hcp Er: theory against experiment

Longitudinal speed of sound
- calculated, r2SCAN meta-GGA: 3.12 km/s
- lab: 3.13 km/s
- lab: 3.08 km/s (298 K)
- lab: 3100 m/s, or 3.1 km/s (hexagonal close-packed)

Debye temperature
- calculated, r2SCAN meta-GGA: 198 K
- lab: 165 K (calorimetric)
- lab: 163 K (hcp, calorimetric)

C44
- calculated, DFT (PBEsol): 30 GPa
- calculated, revTPSS: 30.7 GPa
- calculated, DFT (PBE): 28.8 GPa
- calculated, optB86b-vdW: 29.5 GPa
- calculated, RPBE: 27.4 GPa
- calculated, r2SCAN meta-GGA: 31.3 GPa
- calculated, DFT-LDA: 28.7 GPa
- calculated, AM05: 30.1 GPa
- calculated, PBE+D3: 30.2 GPa
- calculated, rVV10: 28.6 GPa
- calculated, revPBE+D3: 30.7 GPa
- calculated, BLYP: 26.4 GPa
- calculated, r²SCAN+rVV10: 31.9 GPa
- calculated, r²SCAN+D3: 31.9 GPa
- lab: 27.4 GPa (single crystal)

Young's modulus
- calculated, RPBE: 69.1 GPa
- calculated, r2SCAN meta-GGA: 77.1 GPa
- calculated, BEEF-vdW: 74.5 GPa
- calculated, DFT-LDA: 73 GPa
- calculated, r²SCAN+rVV10: 79 GPa
- calculated, rev-vdW-DF2: 74.2 GPa
- calculated, DFT (PBE): 73.1 GPa
- calculated, MS2: 78.2 GPa
- calculated, BLYP: 67 GPa
- calculated, optB88-vdW: 72.4 GPa
- calculated, revPBE: 70.2 GPa
- calculated, r²SCAN+D3: 79.1 GPa
- calculated, DFT (PBEsol): 75.6 GPa
- calculated, PBE+D3: 76.5 GPa
- lab: 69.9 GPa (hcp, 298 K)

Net moment
- calculated, r2SCAN meta-GGA: 3.503 μB/atom
- calculated, WC: 2.243 μB/atom
- calculated, DFT (PBEsol): 2.245 μB/atom
- calculated, PBEsol+SOC: 2.162 μB/atom
- calculated, DFT-LDA: 2.261 μB/atom
- calculated, LDA+U: 2.072 μB/atom
- calculated, BEEF-vdW: 2.559 μB/atom
- calculated, HSE06 hybrid DFT: 3.756 μB/atom
- calculated, HISS: 2.184 μB/atom
- lab: 9.1 μB (saturation moment per atom, low-temperature saturation magnetization)
- lab: 8.8 μB (saturation moment per atom, hcp, in strong magnetic field)
- lab: 9 μB (saturation moment per atom, observed saturation moment)

Transverse speed of sound
- calculated, r2SCAN meta-GGA: 1.89 km/s
- lab: 1810 m/s, or 1.81 km/s